PET-MAD-S 1.6 (machine-learned potential) run on hexagonal CaPdAs (P-6m2) finished: volume per atom = 21 Å³/atom
GGA-PBEsol run on tetragonal ZrRh6Ga (P4/mmm) finished: DOS within ~0.2 eV of E_F = 0.806 states/eV per atom
r²SCAN+D3(BJ) run on C6H4ClNO (P21), at 0.5 GPa (remark: doubtful) finished: ΔV/V_0 = -7.010 %
GGA-PBEsol run on tetragonal Zr2CrAg (P4/mmm), biaxially strained by +1% in the (001) plane finished: DOS within ~0.2 eV of E_F = 1.048 states/eV per atom, average Fermi velocity = 3.001 10⁵ m/s, energy relative to the unstrained structure = 1.436 meV atom⁻¹, ⟨σ_∥⟩ (tension positive) = 1.007 GPa
LAK run on tetragonal CaAuMg3 (I4mm) finished: calculated band gap E_g = 0.0 eV
LAK run on tetragonal SnBiO4 (I-4m2) finished: calculated band gap E_g = 0.0 eV
GGA-PBEsol run on tetragonal YHfSb (P4/nmm) finished: volume per atom = 24 Å³/atom
r²SCAN run on orthorhombic HfCuGa2 (Cmcm) finished: volume per atom = 16 Å³/atom
MS-B86bl run on monoclinic SrAuO2 (C2/m), uniaxially strained by -1% along [010] finished: conduction-band effective mass = 0.56 m0
r²SCAN run on trigonal NbMoInC (P-3m1) finished: length of lattice vector a = 3.149 Å, unit cell dimension c = 14.17 Å, calculated density = 8.616 g/cm^3, mean nearest-neighbour distance = 2.356 Å
GGA-PBEsol run on tetragonal TaMoN (P4/nmm), pressurized to 1.5 GPa finished: volume per atom = 12 Å³/atom [expt.: TaMoN (P4/nmm) at ambient pressure: volume 12.34 Å³/atom (diffraction)]
GAM run on Cu4ZnHgGe2S2Se6 (Cm), -1.5% biaxial strain in the (001) plane finished: energy relative to the unstrained structure = 3.354 meV atom⁻¹, ⟨σ_∥⟩ (tension positive) = -1.408 GPa
LDA run on trigonal ZrTa2Se4Te2 (P3m1) finished: DOS within ~0.2 eV of E_F = 0.583 states/eV per atom
GGA-PBEsol run on C15 ScAl2 (Fd-3m), on the lattice of UAl2 finished: calculated band gap E_g = 0.0 eV [expt.: unstrained ScAl2 (C15 (Cu2Mg type), Fd-3m): band gap 0 eV (a metal, no gap)]
HSE run on Os4O5 (Cmcm) finished: calculated band gap E_g = 0.0 eV
GGA-PBEsol run on tetragonal La2Ni3ZnSb4 (P-4m2), uniaxially strained by +0.5% along [110] finished: average transverse strain = -0.183 %
LAK run on rhombohedral Ir2CuAl4 (R-3m) (remark: doubtful: it includes the strain energy of another functional's geometry) finished: formation energy from the elements = -0.8 eV atom⁻¹
PET-OMat-S (machine-learned potential) run on monoclinic Si2CO6 (C2), +1.5% biaxial (001) strain at constant perpendicular cell length finished: energy relative to the unstrained structure = 2.860 meV atom⁻¹, ⟨σ_∥⟩ (tension positive) = 2.753 GPa
HSE run on orthorhombic CoCu5 (Cmmm), pressurized to 5 GPa (remark: doubtful) finished: volume per atom = 12 Å³/atom
MACE-MPA-0 (machine-learned potential) run on tetragonal Ti3Co4Al (P4/mmm) finished: formation energy from the elements = -0.5 eV atom⁻¹
rigid-ion Morse (force field) run on Ruddlesden-Popper Ba2ZrO4 (I4/mmm), uniaxially strained by +3% along [001] finished: volume per atom = 17 Å³/atom [expt.: unstrained Ba2ZrO4 (I4/mmm): volume 17.16 Å³/atom (diffraction)]
GGA-PBEsol run on Zr4Ir4FeCoNi2Al4 (I-42m), +4.5% biaxial strain in the (001) plane (remark: doubtful) finished: maximum local spin moment = 0.877 μ_B
LDA (VWN) run on RuPt (P4/mmm), +3.38% shear strain between [001] and [100] finished: calculated band gap E_g = 0.0 eV
SevenNet-l3i5 (machine-learned potential) run on rhombohedral YAlCO (R-3m) finished: compression modulus = 158 GPa
vdW-DF run on cubic hafnium oxide (Pa-3) finished: calculated smallest direct gap = 4.487 eV [expt.: HfO2 (phase not stated): smallest direct gap 5.9 eV]
r²SCAN run on orthorhombic Ta3Mo5 (Imm2), biaxially strained by +1% in the (100) plane finished: volume per atom = 17 Å³/atom
r²SCAN run on hexagonal plutonium trifluoride (P6_3/mmc) finished: calculated band gap E_g = 1.1 eV
optPBE-vdW run on hexagonal YIrAl (P-62m) (remark: doubtful: it includes the strain energy of another functional's geometry) finished: formation energy from the elements = -1.0 eV atom⁻¹
HSE run on monoclinic SnZnSeTe (Cc) finished: calculated band gap E_g = 0.6 eV
GGA-PBEsol run on CrB-type tantalum monoboride finished: volume per atom = 11 Å³/atom [expt.: volume 11.21 Å³/atom (diffraction)]
PBEsol+U run on tetragonal BST50 (P4/mmm), keeping the BaSrZr2O6 lattice (remark: doubtful) finished: orientationally averaged effective hole mass (harmonic average) = 1.241 m0
HSE run on tetragonal TiWSi4 (P4/nmm) (remark: doubtful: it includes the strain energy of another functional's geometry) finished: formation energy from the elements = -0.4 eV atom⁻¹